Computed values

PBEsol+D3(BJ) gives wurtzite cadmium monosulfide a cell volume per atom of 24 Å^3/atom. Experiment gives it a volume of 25.12 Å³/atom (diffraction). PBEsol gives Ca₂Ag₃Ga (R3̄m, #166) a D(E) averaged from about 0.4 eV below to about 0.4 eV above EF of 0.497 states/eV per atom. SCAN gives CaRu₂SiGe (I4mm, #107) (remark: doubtful: it includes the strain energy of another functional's geometry) a formation energy from the elements of -0.7 eV per atom. MS1 gives TiWSi₂O₈ (Imm2, #44) (superlattice period 1 + 1) a D(E) averaged from about 0.4 eV below to about 0.4 eV above EF of 0.295 states/eV per atom, a spin polarisation near the Fermi level of 31.78 % and a largest single-site spin moment (m_max) of 0.436 Bohr magnetons. HSE06 predicts that WN2 (P-6m2) has a computed bandgap of 1.7 eV. PET-OMAD-S (machine-learned potential) gives BaMgPb (Pnma, #62) a cell volume per atom of 32 Å^3/atom. MGGAC gives Yb₂PdPtSb₂ (Pmn2₁, #31) (superlattice period 2 + 2) a D(E) averaged from about 0.4 eV below to about 0.4 eV above EF of 0.650 states/eV per atom. PET-OMat-S (machine-learned potential) gives Ti₂Ni₂SiGe (P2₁/m, #11) (superlattice period 2 + 2) an arithmetic mean of the Voigt and Reuss shear moduli of 80.19 GPa, a VRH Young's modulus of 206.1 GPa, a maximum phonon frequency at Γ (simulation cell) of 405.1 cm^-1, a Poisson's ratio νH in the Hill approximation of 0.285, a polycrystalline longitudinal sound velocity of 6.460 km/s and a shear sound speed (polycrystalline) of 3.542 km/s. PBEsol predicts that ScCu₂ (Imma, #74) has a computed bandgap of 0.0 eV. HSE06 gives B8 magnesium telluride a computed bandgap of 1.5 eV. When MgTe (zincblende, F-43m) is measured, the band gap is 3.4 eV (direct, low temperature). PBEsol gives Zr4MnFeZn2 (P4/mmm) (1 + 1 superlattice) a D(E) averaged from about 0.4 eV below to about 0.4 eV above EF of 0.759 states/eV per atom. r²SCAN gives Ag2AlFeCl6I2 (P1) (2 + 2 superlattice) a cell volume per atom of 32 Å^3/atom. r²SCAN predicts that orthorhombic copper germanium selenide has a formation energy from the elements of -0.3 eV per atom. Experimentally, it has a formation enthalpy of -174.5 kJ/mol (298 K, EMF). LAK gives CdSiN₂ (I4̄2d, #122) a harmonic mean of the directional hole effective masses of 1.105 m_e. r²SCAN gives Ta3Ti3Ge2 (R-3) (2 + 2 superlattice) a cell volume per atom of 17 Å^3/atom. TPSS predicts that Ag₄Au₂InSn (P3m1, #156) (superlattice period 1 + 1) has a cell volume per atom of 19 Å^3/atom. r²SCAN predicts that TiAg (Pmma, #51) has a D(E) averaged from about 0.4 eV below to about 0.4 eV above EF of 0.752 states/eV per atom, a spin polarisation near the Fermi level of 10.33 % and a largest single-site spin moment (m_max) of 1.137 Bohr magnetons. EV93 gives MnCu₄ZnInGa (P4/mmm, #123) (superlattice period 1 + 1) a D(E) averaged from about 0.4 eV below to about 0.4 eV above EF of 0.349 states/eV per atom, a spin polarisation near the Fermi level of -20.58 % and a largest single-site spin moment (m_max) of 3.450 Bohr magnetons. LDA predicts that Ni₃Bi (Pm3̄m, #221) has a cell volume per atom of 13 Å^3/atom. MS-PBEl predicts that BaNi₃ (R3̄m, #166) (remark: doubtful: it includes the strain energy of another functional's geometry) has a formation energy from the elements of 0.1 eV per atom. PBEsol predicts that NbW3 (Immm) has a Debye temperature from elastic constants of 367.3 K. r²SCAN predicts that WCr₅ (Cmmm, #65) has a D(E) averaged from about 0.4 eV below to about 0.4 eV above EF of 0.653 states/eV per atom. HSE06 gives NaCl-type stannous telluride a computed bandgap of 0.2 eV. Experimentally, it has a band gap of 0.2 eV. r²SCAN predicts that Zr₃SiC (Cmcm, #63) has a D(E) averaged from about 0.4 eV below to about 0.4 eV above EF of 0.574 states/eV per atom. LDA predicts that Mo₂IrPt₅ (Amm2, #38) has a D(E) averaged from about 0.4 eV below to about 0.4 eV above EF of 0.926 states/eV per atom. MS0 gives Mg₂Zn₂S₂SeTe (Pmm2, #25) (superlattice period 1 + 1) a formation energy from the elements of -1.0 eV per atom. r²SCAN gives Y₃ZnN (Pm3̄m, #221) a formation energy from the elements of -0.9 eV per atom. PET-MAD-S 1.6+D3(BJ) (machine-learned potential) gives AcHClI (R3m, #160) a cell volume per atom of 27 Å^3/atom. PBEsol+DMFT gives LaTaFeSn2 (Cmme) (1 + 1 superlattice) a maximum dynamically screened moment of a d shell in the paramagnetic state of 2.414 Bohr magnetons and a largest instantaneous d-shell moment m_inst of 2.645 Bohr magnetons. r²SCAN predicts that ordered Hf₀.₅Ti₀.₅Nb₂ (Amm2, #38) (superlattice period 1 + 1) has a formation energy from the elements of 0.1 eV per atom. PET-MAD-S 1.6 (machine-learned potential) gives LaCuAuGaGe (Imm2) (1 + 1 superlattice) an arithmetic mean of the Voigt and Reuss shear moduli of 39.49 GPa, a VRH Young's modulus of 103.3 GPa, a maximum phonon frequency at Γ (simulation cell) of 218.4 cm^-1, a Poisson's ratio νH in the Hill approximation of 0.308, a polycrystalline longitudinal sound velocity of 3.910 km/s and a shear sound speed (polycrystalline) of 2.058 km/s. HISS gives TaIr₅ (C2/m, #12) a computed bandgap of 0.0 eV.